Computed values

Within optB88-vdW, rhombohedral TaW6Al (space group R-3m) is found to have a volume of 16.2 Å³/atom.

Within HSE, NiAs-type AlAs (space group P63/mmc) (+1% biaxial strain in the (0001) plane) is found to have a volume of 18.2 Å³/atom. In the lab, unstrained AlAs (F-43m) shows a volume of 22.67 Å³/atom (diffraction).

Within GGA-PBEsol, monoclinic CuAgSiSSe2 (space group P2_1) is found to have an electron effective mass of 0.13 m_0.

Within MACE-MPA-0 (machine-learned potential), orthorhombic TiMnCoPt (space group Pmmm) is found to have a VRH shear modulus G of 87.40 GPa, a Young's modulus E in the Hill approximation of 225.7 GPa, a Hill-averaged Poisson ratio of 0.291, a polycrystalline longitudinal elastic wave velocity vl of 5.238 km s⁻¹, a S-wave velocity of the polycrystalline material of 2.842 km s⁻¹ and an elastic-constant Debye temperature TD of 394.7 K.

CdI2-type ZrTe2 (ε_[11-20] = +2%, uniaxial) was studied in DFT-LDA, where its mean density of states in a window of roughly ±0.2 eV centred on EF equals 0.336 states/eV per atom, its ⟨vF⟩ equals 5.440 10⁵ m/s, its energy difference ΔE with respect to the unstrained lattice equals 2.214 meV per atom and its stress along the uniaxial loading direction (positive for tension) equals 1.412 GPa.

Fe2Pd8Ni (space group C2/m) was studied in r²SCAN, where its lattice constant a equals 13.66 angstrom, its unit-cell edge length b equals 3.929 angstrom, its c-axis length equals 6.105 angstrom, its density ρ equals 10.81 g/cc, its mean distance to the closest neighbouring atom equals 2.621 angstrom and its conventional-cell β equals 106.8 deg.

tetragonal LaAsSb (space group P4/nmm) was studied in HSE, where its computed band gap equals 0.00 eV.

Within GGA-PBEsol, rhombohedral BaNi3 (space group R-3m) ((0001)-plane biaxial strain: +1.5%) is found to have a volume of 19.1 Å³/atom.

tetragonal FeCo8 (space group I4/mmm) (ε_[100] = +1.6%, uniaxial) was studied in GGA-PBEsol, where its c-axis length equals 3.429 angstrom, its density ρ equals 9.220 g/cc, its mean distance to the closest neighbouring atom equals 2.429 angstrom, its shortest center-to-vertex distance in the Co coordination polyhedron equals 2.417 angstrom, its largest Co–ligand distance in the first coordination shell equals 2.541 angstrom and its average transverse strain equals -0.476 %.

Within HISS, hexagonal TiC (space group P-6m2) (using the WC cell parameters) is found to have a mean density of states in a window of roughly ±0.2 eV centred on EF of 0.091 states/eV per atom.

cubic NbCoCu4 (space group F-43m) (using the NbIrCu4 cell parameters) was studied in GGA-PBEsol, where its largest local magnetic moment (spin contribution) equals 0.380 μB, its Hill-averaged Poisson ratio equals 0.321, its polycrystalline longitudinal elastic wave velocity vl equals 5.331 km s⁻¹, its S-wave velocity of the polycrystalline material equals 2.736 km s⁻¹, its elastic-constant Debye temperature TD equals 393.4 K and its degree of spin polarisation around EF equals 10.91 %.

Within rev-vdW-DF2, CrP2Se6 (space group R3) is found to have a volume of 24.0 Å³/atom.

rhombohedral Hf4Mo (space group R-3m) (using the Ta4Mo cell parameters) was studied in r²SCAN, where its bulk modulus B equals 212 GPa.

Within GGA-PBEsol, orthorhombic PbGe3C (space group Imm2) is found to have a volume of 19.3 Å³/atom.

trigonal BaSrHg2Sb2 (space group P-3m1) (under an applied pressure of 2 GPa) was studied in SOGGA, where its volume equals 28.4 Å³/atom.

An atomically thin sheet of PuI3 was studied in GGA-PBEsol, where its enthalpy of formation equals -1.38 eV per atom.

Within HSE, orthorhombic ZrV2S (space group Cmcm) is found to have a mean density of states in a window of roughly ±0.2 eV centred on EF of 0.375 states/eV per atom, a VRH shear modulus G of 117.3 GPa, a Young's modulus E in the Hill approximation of 290.6 GPa, a Hill-averaged Poisson ratio of 0.239, a polycrystalline longitudinal elastic wave velocity vl of 7.284 km s⁻¹ and a S-wave velocity of the polycrystalline material of 4.266 km s⁻¹.

triclinic Pd7Al (space group P-1) was studied in PET-MAD-S 1.6 (machine-learned potential), where its volume equals 14.7 Å³/atom.

trigonal HfSn3S6Se2 (space group P3m1) ((10-10)-plane biaxial strain: +3%) was studied in r2SCAN+D3(BJ), where its volume equals 24.9 Å³/atom.

Pt3Au (space group Cmmm) was studied in LAK, where its mean density of states in a window of roughly ±0.2 eV centred on EF equals 1.091 states/eV per atom and its ⟨vF⟩ equals 4.158 10⁵ m/s.

monoclinic Rh4Ni3 (space group Cm) was studied in PBEsol+DMFT, where its computed band gap equals 0.00 eV.

tetragonal Al2SSe2 (space group I4_1md) (ε_[110] = -2.4%, uniaxial) was studied in MGGAC, where its directional harmonic mean hole mass ⟨1/mh*⟩⁻¹ equals 0.754 m_0.

PuF3 (space group P63/mmc) (+2.4% uniaxial strain along [11-20]) was studied in r²SCAN, where its largest local magnetic moment (spin contribution) equals 4.992 μB.

cubic Ru3Ga (space group Fm-3m) was studied in PET-OMat-S (machine-learned potential), where its volume equals 14.2 Å³/atom.